{"formula": "LiOH·H2O", "sg": "C2/m", "xc": "HSE06", "calculated band gap [eV]": 6.71}
{"formula": "CuScO2, doped with 10^20.05 cm⁻³ Ca, grown at 1100 °C with anion share 0.68 and copper share 1 and 10^0 bar of hydrogen, annealed at 875 °C", "xc": "HSE06 defect energies in mass-action equilibrium", "remark": "hydrogen from H2 or its compound with the anion, whichever gives it the lower chemical potential; in holes, at the solubility limit", "log10 of the doping limit per cm³": 19.20}
{"formula": "lithium gallium selenide (LiGaSe2)", "sg": "I-42d", "xc": "HSE06+D3", "formation energy [eV/atom]": -1.05}
{"formula": "Th5Sn3", "sg": "I4/mcm", "xc": "GGA-PBE", "volume [Å³/atom]": 30.6, "measured": "Th5Sn3 (P63/mcm): volume 30.53 Å³/atom (diffraction)"}
{"formula": "Sr5Br8Cl2", "sg": "P4/n", "xc": "r2SCAN+rVV10", "formation energy [eV/atom]": -2.54}
{"formula": "sodium bismuth fluoride (NaBiF4)", "sg": "P4/mmm", "xc": "DD-r2SCANH with spin-orbit coupling", "calculated band gap [eV]": 6.53}
{"formula": "KNdCuO3", "sg": "C2/m", "xc": "r²SCAN", "density [g/cm³]": 5.45, "energy above competing phases [meV/atom]": -22}
{"formula": "HfCu2As2", "sg": "P-3m1", "case": "(0001)-oriented surface", "xc": "r2SCAN+rVV10", "work function [eV]": 4.94}
{"formula": "NdCuO2", "sg": "P6_3/mmc", "xc": "r²SCAN", "density [g/cm³]": 5.78, "energy above competing phases [meV/atom]": 36}
{"formula": "Lu2O2ICl", "sg": "P4mm", "xc": "HSE06", "calculated least direct gap [eV]": 4.49}
{"formula": "ThPd", "sg": "Pnma", "case": "(001)-oriented surface", "xc": "r2SCAN+rVV10", "surface energy [J/m2]": 1.46}
{"formula": "ErNi2Sn2", "sg": "P2_1/m", "case": "(100)-oriented surface", "xc": "learned potential, on a structure that it relaxed and DFT didn't", "adsorption energy of H by a learned potential, on a structure that it relaxed and DFT didn't [eV]": -0.69, "adsorption energy of CH3 by a learned potential, on a structure that it relaxed and DFT didn't [eV]": 0.19, "adsorption energy of H less that of CH3 by a learned potential, on a structure that it relaxed and DFT didn't [eV]": -0.87}
{"formula": "Gd2ScO4Cl", "sg": "I4mm", "xc": "r²SCAN", "formation energy [eV/atom]": -3.52}
{"formula": "cubic CsHgCl3", "sg": "Pm-3m", "xc": "r2SCAN+rVV10", "density [g/cm³]": 4.96, "energy above competing phases [meV/atom]": 7, "cohesive energy [eV/atom]": 2.59}
{"formula": "In2GaAs3", "sg": "I-4m2", "case": "(116) surface", "xc": "HSE06, with the vacuum from r2SCAN+rVV10", "ionisation energy by HSE06 [eV]": 5.14, "electron affinity by HSE06 at the most stable face [eV]": 4.39}
{"formula": "Li3LuI6", "sg": "C2", "xc": "r2SCAN+rVV10", "magnetic moment [μB/atom]": 0.00}